Calculated properties

We ran phonons alone in r²SCAN, at 300 K on TiUPa (P-3m1) and found that its electronic mean free path ℓ at T = 300 K calculated with r²SCAN is 5.6 nm. We ran r²SCAN on Ge2Se3 (R-3m) and found that its ratio of the two largest principal plasma energies (smaller/larger) is 1, its integrated solar absorptance A_sol of an optically flat surface is 53 %, its Q_LSP (−ε′/ε″) at 1550 nm is 0.93, its R(1550 nm) is 73 % and its reflectivity difference ΔR between polarisations at λ = 1550 nm is 31 points. When AlMoO4H2 (P21) is calculated with r²SCAN+U (remark: without LO-TO splitting), the highest optical phonon frequency at Γ is 2780 cm⁻¹. We ran r²SCAN+U on a (100) slab of FeTlOF2 (P4/mmm) and found that its γ_surf is 0.32 J/m². We ran HSE06 on HfY2O5 (Cmcm) and found that its computed band gap is 5.79 eV. When Ni3Ba4H12 (Im-3m) is calculated with GGA-PBEsol, the volumetric mass density is 5.44 g/cm^3, the E_hull (compound itself excluded from the hull) is -6 meV/atom and the N(E_F) is 0.19 per eV per atom. When ThPd6O8 (Fm-3m) (temperature: 300, mass of: Th, mass: 140.1) is calculated with Boltzmann equation in r²SCAN, with Th's mass set to 140.1, the directionally averaged κ_L at 300 K from the r2SCAN phonon BTE with one element's mass altered is 37.16 W/(m K), the phonon thermal conductivity κ_ph in the highest-κ direction at 300 K, from the Boltzmann equation with r2SCAN and a modified mass for one element is 37.16 W/(m K), the lattice thermal conductivity along the least conductive direction at 300 K (BTE, r2SCAN, one element's atomic mass modified) is 37.16 W/(m K), the r2SCAN-BTE phonon thermal conductivity anisotropy factor (highest/lowest direction) at 300 K after changing the atomic mass of one element is 1.00, the isotopically pure average lattice thermal conductivity at 300 K (r2SCAN, BTE, one element's mass changed) is 41.94 W/(m K) and the mean fractional linewidth ⟨Γ/ω⟩ at T = 300 K from the phonon BTE (r2SCAN, one element assigned a different mass) is 0.22 %. When Sc2TeS (R3m) is calculated with r²SCAN, the atomic volume is 21.1 A^3/atom. We ran r²SCAN on pseudobrookite Ti2MgO5 and found that its formation energy per atom is -3.27 eV/atom. Experiment gives Ti2MgO5 (Cmcm) a formation enthalpy of -2509 kJ/mol (298 K, NIST-JANAF thermochemical tables). We ran r²SCAN+rVV10 on Mg3VS4 (Pm-3m) and found that its bulk modulus B_0 is 84 GPa. When Cd3FeSe4 (Pmm2) is calculated with r²SCAN, the volumetric mass density is 5.42 g/cm^3, the E_hull (compound itself excluded from the hull) is 44 meV/atom and the crystal binding energy relative to isolated atoms is 2.88 eV/atom. When delafossite AlCuO2 (R-3m) is calculated with r²SCAN, the r2SCAN full-QHA average linear CTE at 300 K is 6.6 ×10⁻⁶ K⁻¹, the r²SCAN fraction of the positive part of CTE(300 K) compensated by modes with γ_i < 0 is 0.00 % and the ratio of lattice thermal conductivity to coefficient of linear thermal expansion at 300 K (r2SCAN) is 9.69 MW/m. When it is measured, the linear thermal expansion coefficient is 11.2 10⁻⁶/K (delafossite, along a, 298 to 1273 K). When BaNb2O6 (Pbam) is calculated with r²SCAN+rVV10, the net spin moment is 0.00 μB/atom. When the (122) surface of CaTa3ON5 (Ama2) is calculated with r²SCAN (remark: may be polar), the γ_surf is 1.58 J/m². When AgCuZn2Au2Si2Te8 (P2) is calculated with r²SCAN, the atomic volume is 28.7 A^3/atom. When GaInPt2Ta2 (P-4m2) is calculated with r²SCAN, the atomic volume is 19.1 A^3/atom. When Mg4SrBaN4 (P-3m1) is calculated with r²SCAN with the gap of HSE06, with independent particles, the extinction coefficient κ of the film at a wavelength of 193 nm is 1.21 and the film refractive index at 193 nm is 2.36. When a (1-10) slab of RbSbTeSe (P1) is calculated with r²SCAN+rVV10 (remark: may be polar), the γ_surf is 0.27 J/m². When In2PbO4 (Pnma) is calculated with HSE06, the computed band gap is 3.22 eV. When a (31-1) slab of Tc2Sc2C3 (C2/m) is calculated with r²SCAN, the γ_surf is 1.59 J/m². We ran r²SCAN+rVV10 on AlIn4Cd3 (I4/mmm) and found that its net spin moment is 0.00 μB/atom. We ran r²SCAN on ScCsP2Se6 (P312) and found that its volumetric mass density is 3.47 g/cm^3, its E_hull (compound itself excluded from the hull) is -20 meV/atom and its crystal binding energy relative to isolated atoms is 3.56 eV/atom. When Co20MoTa2B6 (Fm-3m) is calculated with r²SCAN, the volumetric mass density is 9.77 g/cm^3, the E_hull (compound itself excluded from the hull) is 42 meV/atom, the crystal binding energy relative to isolated atoms is 5.47 eV/atom and the N(E_F) is 0.78 per eV per atom. When a (110) slab of Mg3K6As4S16 (I-43d) is calculated with r²SCAN, the γ_surf is 0.39 J/m².